{"compound": "TaCdSe2", "space_group": "P-6m2, #187", "method": "DFT-PBE", "C13 [GPa]": 11.24, "C33 [GPa]": 54.46, "C44 [GPa]": 5.99, "Voigt-Reuss-Hill Poisson ratio ν_VRH": 0.288}
{"compound": "IrSi", "space_group": "P213, #198", "method": "DFT (LDA)", "remark": "doubtful: it includes the strain energy of another functional's geometry", "ΔE_f [eV per atom]": -0.61, "measured": "IrSi (Pnma): formation enthalpy = -134 kJ/mol (298 K)"}
{"compound": "Y3NiSi2", "space_group": "Pnma", "method": "DFT-PBE", "ΔE_f [eV per atom]": -0.77}
{"compound": "CoNi3", "space_group": "R-3m, #166", "system": "+3% biaxial strain in the (0001) plane, other dimensions held", "method": "DFT (r2SCAN)", "net magnetic moment μ [μB per atom]": 1.00, "measured": "unstrained CoNi3 (alloy, Fm-3m): saturation moment per atom = 0.9625 μB (magnetic induction)"}
{"compound": "Sc3AlO6", "space_group": "Cm, #8", "system": "+1.6% uniaxial strain along [010]", "method": "DFT-PBE", "length of lattice vector a [Å]": 11.38, "b lattice parameter [Å]": 3.158, "c-axis length [Å]": 6.755, "crystal density [g cm⁻³]": 3.668, "⟨d_NN⟩ [Å]": 1.975, "shortest center-to-vertex distance in the O coordination polyhedron [Å]": 1.841}
{"compound": "TaVO4", "space_group": "Cmmm", "method": "DFT (r2SCAN)", "remark": "doubtful: it includes the strain energy of another functional's geometry", "ΔE_f [eV per atom]": -2.88}
{"compound": "BaPbRu2O6", "space_group": "Imm2", "method": "WC", "electronic density of states near the Fermi level (within about 0.2 eV) [states/eV per atom]": 0.480, "spin polarisation near the Fermi level [%]": -18.92, "largest local spin magnetic moment μ_spin [μ_B]": 1.212}
{"compound": "TaNb2", "space_group": "Fmmm, #69", "system": "-2.4% biaxial strain in the (001) plane", "method": "DFT-PBE", "maximum first-shell Nb–neighbour separation r_max [Å]": 2.917, "(001) out-of-plane strain [%]": 3.108}